At the DFT-r2SCAN level, Ga3P2As in I-4m2 shows a lattice constant a of 3.905 Å, a lattice constant c of 16.55 Å, a density of 4.554 g/cm³, a mean distance to the nearest neighbour of 2.381 Å, a shortest distance from As to its first shell of neighbours of 2.428 Å and a longest distance from As to its first shell of neighbours of 2.428 Å.
According to DFT-r2SCAN, LuPd2Sn in Fm-3m has a lattice constant a of 6.665 Å, a density of 11.36 g/cm³, a mean distance to the nearest neighbour of 2.886 Å, a shortest distance from Sn to its first shell of neighbours of 2.886 Å and a longest distance from Sn to its first shell of neighbours of 2.886 Å. In the lab, it shows a = 6.64 Å (polycrystal, powder X-ray diffraction).
At the DFT-r2SCAN level, SiGe in R-3m shows a lattice constant a of 3.924 Å, a lattice constant c of 19.22 Å, a density of 3.915 g/cm³, a mean distance to the nearest neighbour of 2.393 Å, a shortest distance from Ge to its first shell of neighbours of 2.401 Å and a longest distance from Ge to its first shell of neighbours of 2.423 Å.
According to DFT-r2SCAN, CsAgAsCl6 in C2 (+0.5% uniaxial strain along [001]) has a lattice constant a of 7.069 Å, a lattice constant b of 11.43 Å, a lattice constant c of 7.574 Å, a density of 2.874 g/cm³, a mean distance to the nearest neighbour of 2.516 Å and a shortest distance from Ag to its first shell of neighbours of 2.449 Å.
At the DFT-r2SCAN level, MoB3 in R-3m ((0001) plane strained biaxially by +2.4%) shows a lattice constant a of 5.331 Å, a lattice constant c of 9.195 Å, a density of 5.653 g/cm³, a mean distance to the nearest neighbour of 1.907 Å, a shortest distance from B to its first shell of neighbours of 1.762 Å and a longest distance from B to its first shell of neighbours of 1.784 Å.
At the DFT-r2SCAN level, Ba2K2AsP in P-4m2 shows a lattice constant a of 5.459 Å, a lattice constant c of 7.724 Å, a density of 3.309 g/cm³ and a mean distance to the nearest neighbour of 3.330 Å.
At the DFT-r2SCAN level, NbRuIrCo in Pmmm (at 3 GPa) shows a lattice constant a of 3.751 Å, a lattice constant b of 3.779 Å, a lattice constant c of 3.841 Å, a density of 13.57 g/cm³, a mean distance to the nearest neighbour of 2.663 Å and a shortest distance from Ru to its first shell of neighbours of 2.663 Å.
According to DFT-HSE06, 3R-CuLaO2 has a lattice constant a of 3.835 Å, a lattice constant c of 17.04 Å, a density of 5.383 g/cm³, a mean distance to the nearest neighbour of 1.967 Å, a shortest distance from La to its first shell of neighbours of 2.442 Å and a longest distance from La to its first shell of neighbours of 2.442 Å. When CuLaO2 (R-3m) is measured, a = 3.833, c = 17.092 Å (delafossite).
According to DFT-PBEsol, In2Ni3Ge in P6/mmm ((11-20) plane strained biaxially by -1.6%) has a lattice constant a of 4.926 Å, a lattice constant c of 4.377 Å, a density of 8.502 g/cm³, a mean distance to the nearest neighbour of 2.514 Å, a shortest distance from In to its first shell of neighbours of 2.616 Å and a longest distance from In to its first shell of neighbours of 2.871 Å.
At the DFT-r2SCAN level, Ba2RhNbO6 in Fm-3m shows a lattice constant a of 8.098 Å, a density of 7.085 g/cm³ and a mean distance to the nearest neighbour of 2.173 Å.
At the DFT-r2SCAN level, ferroelectric LiTaO3 in R3c (at 10 GPa) shows a lattice constant a of 5.012 Å, a lattice constant c of 13.58 Å, a density of 7.953 g/cm³, a mean distance to the nearest neighbour of 1.908 Å, a shortest distance from Li to its first shell of neighbours of 1.945 Å and a longest distance from Li to its first shell of neighbours of 2.206 Å. In experiments on LiTaO3 (3m, R3c) at ambient pressure, the density is 7.45 g/cm³ (single crystal). In experiments on LiTaO3 (rhombohedral, R3c) at ambient pressure, a = 5.153, c = 13.755 Å.
At the DFT-r2SCAN level, TiZr5N6 in P-3m1 shows a lattice constant a of 3.208 Å, a lattice constant c of 15.68 Å, a density of 6.989 g/cm³ and a mean distance to the nearest neighbour of 2.258 Å.
According to DFT-HSE06, wolframite-type WMgO4 in P2/c has a lattice constant a of 4.691 Å, a lattice constant b of 5.685 Å, a lattice constant c of 4.918 Å, a density of 6.892 g/cm³, a mean distance to the nearest neighbour of 1.865 Å and a β of the conventional cell of 90.67 °. Experiment gives it a = 4.689, b = 5.675, c = 4.929 Å (on the paper's own axes) and a density of 6.89 g/cm³.
At the DFT-r2SCAN level, ScWF6 in Fm-3m shows a lattice constant a of 8.093 Å, a density of 4.295 g/cm³ and a mean distance to the nearest neighbour of 2.017 Å.
According to DFT-r2SCAN, Pt2Ir2Sr4C3N in Fmmm has a lattice constant a of 7.624 Å, a lattice constant b of 7.676 Å, a lattice constant c of 16.02 Å, a density of 8.323 g/cm³ and a mean distance to the nearest neighbour of 2.177 Å.
At the DFT-r2SCAN level, Ni4ZnZr in F-43m (pressurized to 2.5 GPa) shows a lattice constant a of 6.682 Å, a density of 8.712 g/cm³, a mean distance to the nearest neighbour of 2.487 Å and a mean distance from the Zn site to its 16 nearest neighbours of 2.800 Å. In experiments on Ni4ZnZr (F-43m) at ambient pressure, a = 6.792 Å (powder, X-ray diffraction).
According to DFT-r2SCAN, Cr4Mg in P-1 has a lattice constant a of 2.847 Å, a lattice constant b of 4.888 Å, a lattice constant c of 4.890 Å, a density of 6.183 g/cm³, a mean distance to the nearest neighbour of 2.489 Å and a mean distance from Mg to its 14 nearest neighbours of 2.735 Å.
At the DFT-r2SCAN level, Mo4W3Ta in Pmmm ((100) plane strained biaxially by -0.75%) shows a lattice constant a of 3.195 Å, a lattice constant b of 4.448 Å, a lattice constant c of 8.902 Å, a density of 14.65 g/cm³, a mean distance to the nearest neighbour of 2.724 Å and a shortest distance from W to its first shell of neighbours of 2.707 Å.
At the DFT-r2SCAN level, ZnBaO2 in P3121 (-3.6% [0001] uniaxial strain) shows a lattice constant a of 5.950 Å, a lattice constant c of 6.487 Å, a density of 5.880 g/cm³, a mean distance to the nearest neighbour of 2.106 Å, a shortest distance from Zn to its first shell of neighbours of 1.920 Å and a longest distance from Zn to its first shell of neighbours of 2.014 Å. Experimentally, unstrained ZnBaO2 (P3121) has a = 5.927, c = 6.707 Å (diffraction).
At the DFT-r2SCAN level, FeB in Cmcm shows a lattice constant a of 2.904 Å, a lattice constant b of 7.593 Å, a lattice constant c of 2.922 Å, a density of 6.871 g/cm³ and a mean distance to the nearest neighbour of 1.961 Å. In experiments on it, a = 2.951, b = 7.564, c = 2.953 Å (powder, X-ray diffraction, on the paper's own axes). In experiments on FeB (Pnma), the density is 6.75 g/cm³.
According to DFT-r2SCAN, rocksaline MoMgN2 has a lattice constant a of 2.909 Å, a lattice constant c of 10.53 Å, a density of 6.382 g/cm³, a mean distance to the nearest neighbour of 2.126 Å, a shortest distance from Mg to its first shell of neighbours of 2.150 Å and a longest distance from Mg to its first shell of neighbours of 2.150 Å. In the lab, MoMgN2 (P63/mmc) shows a = 2.911, c = 10.55 Å (powder XRD).
At the DFT-r2SCAN level, InHf2C MAX phase (pressurized to 12 GPa) shows a lattice constant a of 3.236 Å, a lattice constant c of 14.41 Å, a density of 12.29 g/cm³, a mean distance to the nearest neighbour of 2.429 Å, a shortest distance from Hf to its first shell of neighbours of 2.228 Å and a longest distance from Hf to its first shell of neighbours of 2.228 Å. As measured, InHf2C (P63/mmc) at ambient pressure has a = 3.31 Å (powder, X-ray diffraction) and a density of 11.57 g/cm³ (theoretical density from lattice parameters).
According to r²SCAN+D3(BJ), 3R-TaS2 ((0001) plane strained biaxially by +1%) has a lattice constant a of 3.352 Å, a lattice constant c of 18.27 Å, a density of 6.866 g/cm³, a mean distance to the nearest neighbour of 2.474 Å, a shortest distance from S to its first shell of neighbours of 2.473 Å and a longest distance from S to its first shell of neighbours of 2.476 Å. Experiment gives unstrained TaS2 (3R, R3m) a = 3.32, c = 17.9 Å. Experiment gives unstrained TaS2 (hexagonal) a density of 6.86 g/cm³ (298 K).
At the DFT-HSE06 level, 4H-ZnS in P63mc (+1% uniaxial strain along [0001]) shows a lattice constant a of 3.836 Å, a lattice constant c of 12.69 Å, a density of 4.001 g/cm³, a mean distance to the nearest neighbour of 2.357 Å, a shortest distance from Zn to its first shell of neighbours of 2.356 Å and a longest distance from Zn to its first shell of neighbours of 2.369 Å. Experiment gives unstrained ZnS (4H, P63mc) a = 3.81, c = 12.46 Å. Experiment gives unstrained ZnS (wurtzite, P63mc) a density of 4 g/cm³.